Q: What does DFT-LDA give for MgAg2GeS4 in I-4, #82?
A: The calculated smallest direct gap is 1.071 eV.

Task: estimate the HSE result for TeO3 in R-3c (+2.4% biaxial strain in the (0001) plane, other dimensions held).
Answer: calculated smallest direct gap 2.597 eV

Q: What does HSE give for LaNiBi in F-43m, #216 (+1.2% shear strain between [001] and [110])?
A: The calculated smallest direct gap is 1.351 eV, the energy relative to the unstrained cell is 0.341 meV/atom and the shear stress is 0.367 GPa.

Task: estimate the B3PW91 result for SrCdSn2O6 in R3, #146.
Answer: calculated smallest direct gap 3.194 eV

Q: What does r²SCAN give for Zn3Cd2In2S8 in F222, #22?
A: The calculated smallest direct gap is 1.746 eV.

Task: estimate the r2SCAN+SOC result for Ba4SrAu2S7O in Cm (+3% biaxial strain in the (100) plane, other dimensions held).
Answer: calculated smallest direct gap 0.661 eV

Task: estimate the HSE06+D3(BJ) result for SiAsH in R3m, #160.
Answer: calculated smallest direct gap 3.544 eV

Q: What does HSE06+D3(BJ) give for ordered MoSSe0.5Te0.5 in Cm, #8 (-2% biaxial strain in the (100) plane)?
A: The calculated smallest direct gap is 1.663 eV, the energy relative to the unstrained cell is 12.66 meV/atom and the mean in-plane stress, positive in tension is -5.657 GPa.

Q: What does HSE give for CsBrF6 in R-3m, #166?
A: The calculated smallest direct gap is 5.418 eV.

Task: estimate the AM05 result for Lu2C3N6 in R32, #155 (+1.5% biaxial strain in the (10-10) plane).
Answer: calculated smallest direct gap 3.458 eV

Q: What does mBJ give for Rb2AgBiCl6 in Fm-3m, #225 (on the lattice of Cs2AgBiCl6)?
A: The calculated smallest direct gap is 3.532 eV.

Q: What does WC give for InGa5P6 in R3?
A: The calculated smallest direct gap is 1.100 eV.

Task: estimate the TASK result for LiCdSb in P63mc.
Answer: calculated smallest direct gap 0.973 eV

Q: What does vdW-DF give for RbAlSi in P63/mmc, #194?
A: The calculated smallest direct gap is 0.701 eV.

Q: What does r²SCAN give for Ag2NaInBr4 in P2/m?
A: The calculated smallest direct gap is 2.443 eV.

Q: What does MGGAC give for NaCuC2 in P4/mmm, #123 (+2% biaxial strain in the (110) plane, other dimensions held)?
A: The calculated smallest direct gap is 1.324 eV.

Task: estimate the DD-PBE0 result for In2GaAlP4 in Pm (-3% uniaxial strain along [010]).
Answer: calculated smallest direct gap 1.566 eV

Q: What does GGA-PBEsol give for Ag2GaScS4 in I-4, #82 (on the lattice of Ag2GaAlS4)?
A: The calculated smallest direct gap is 1.947 eV.

Q: What does HSE give for LiF3 in R-3m, #166?
A: The calculated smallest direct gap is 4.969 eV.

Q: What does HSE give for MgF2 in Pa-3, #205?
A: The calculated smallest direct gap is 9.353 eV.
In the lab, MgF2 (P42/mnm) shows a band gap of 12.2 eV.

Q: What does DFT-LDA give for As2OSeS in P1, #1 (-2.4% biaxial strain in the (010) plane)?
A: The calculated smallest direct gap is 0.786 eV.

Q: What does DD-RSH-CAM give for CuNbO3 in C2/m, #12 (-1.5% biaxial strain in the (100) plane)?
A: The calculated smallest direct gap is 3.104 eV.
When unstrained CuNbO3 (C2/m) is measured, the smallest direct gap is 2.09 eV (powder, diffuse reflectance).

Task: estimate the HSE06+D3 result for ZrCl4 in I-42m, #121 (at 2 GPa).
Answer: calculated smallest direct gap 5.632 eV

Q: What does HSE give for GaAl2As3 in I-4m2, #119?
A: The calculated smallest direct gap is 2.124 eV.